[PBE] H2N–Si(O)–O–Si–NH2 surface dimer at −1% strain: sum of the strain and steric energies = 0.43 eV per dimer, electron removal energy = 3.90 eV
[our DFT code (PBEsol)] AlN: AlN with 1 Ge added, and 1 Al and 2 N removed, in charge state −1, structure 2dd49e: energy relative to the initial configuration = -0.75 eV
[optB86b-vdW] RbInO (C2/m): heat of formation = -1.20 eV per atom
[r2SCAN] barium gallium silicide (BaGa2Si2) (I4/mmm, No. 139), (001) facet: work function φ = 1.58 eV
[VASP (PBEsol with hybrid band edges)] SnSe with 30% SnS, doped with 10^19.83 cm⁻³ Na, grown at 300 °C with anion share 1 (remark: in holes, at the solubility limit): log10 of the doping limit per cubic centimeter = 19.51
[r2SCAN] niobium rhodium boride (NbRh3B) (Pm-3m, No. 221) (remark: the magnetic order is undecided): largest atomic magnetic moment = 0.75 μB, magnetization = 0.17 T, absolute DOS spin polarization at EF = 92 %, ferromagnetic stabilization energy relative to the lowest competing magnetic order = 0.0 meV per magnetic atom
[r²SCAN+rVV10] BeZnPoTe (Pmc21, No. 26): heat of formation = -0.33 eV per atom
[r²SCAN+rVV10] nickel niobium selenide (NiNb2Se6) (P-3m1, No. 164): theoretical density = 6.32 g/cc, signed distance to the hull of all other phases (positive above) = 20 meV/atom, E_coh = 4.63 eV per atom, N(EF) = 0.47 per eV per atom
[our DFT code (PBEsol)] Si: silicon with 3 Au added and 1 Si removed, in charge state −1, structure 7962ed: energy relative to the initial configuration = 0.46 eV
[our DFT code (r²SCAN)] CuGaO2, doped with 10^20.15 cm⁻³ Mg, grown at 890 °C with anion share 0.6 and copper share 1: log10 p (cm^-3) = 19.71, decimal logarithm of the compensation charge density in cm⁻³ = 14.34, supersaturation of the dopant = -0.683 eV
[effective-mass theory with HSE06 parameters and dopant level, in ionisation statistics] Be-doped GaP (6×10¹⁵ cm⁻³) under +0.6% strain: freezeout temperature = 103 K
[r2SCAN] CaCu5-type SrCu5: average volume per atom = 15.7 Å^3/atom [experimental value: volume = 16.21 Å³/atom (diffraction)]
[PBE] Th-Sn compound Th3Sn (Pm-3n, No. 223): average volume per atom = 31.4 Å^3/atom
[r2SCAN] lanthanum copper germanide (LaCuGe) (P-6m2, No. 187), (10-11) facet (remark: on the Cu side of (10−11), nearest to Cu): EFS(CH4 dissociation, adjacent fragments, r²SCAN) = -0.80 eV
[r²SCAN+rVV10] calcium tellurite (CaTeO3) (R-3, No. 148), (0001) facet: IE (semilocal DFT) = 5.23 eV, χ (semilocal DFT) = 1.49 eV
[r²SCAN+D4] LuSBr (Pmmn), (001) surface: surface energy = 0.08 J/m²
[HSE06] vacancy-ordered double perovskite cesium titanium iodide: calculated minimum direct energy gap = 1.82 eV
[PBEsol] zinc rhodium selenide (ZnRh2Se4) (Fd-3m, No. 227): average volume per atom = 20.0 Å^3/atom
[rev-vdW-DF2] YSBr (Pmmn, No. 59): heat of formation = -2.10 eV per atom
[our DFT code (PBEsol)] WS2: monolayer WS2 with 3 S removed, structure bf3dd2: energy relative to the initial configuration = -0.47 eV
[our DFT code (LDA)] Al4AsSb3 on +1%-strained GaInAs2 (cation first) (remark: positive if it keeps its carrier in the second material): valence band discontinuity = -0.0676 eV, ΔEc = 1.05 eV
[VASP (PBEsol with hybrid band edges)] sodium-doped Cu2O with a dopant concentration of 10^18.3 cm⁻³, annealed at 775 °C after growth at 1100 °C, an anion share of 1 and a hydrogen partial pressure of 10^−2 bar (remark: hydrogen from H2 or its compound with the anion, whichever gives it the lower chemical potential): decimal logarithm of the compensation charge density in cm⁻³ = 19.83
[HSE06] copper thorium nitride (Cu2ThN2) (P-3m1, No. 164): calculated energy gap = 1.41 eV
[HSE06] inverse perovskite lithium barium hydride: calculated energy gap = 3.28 eV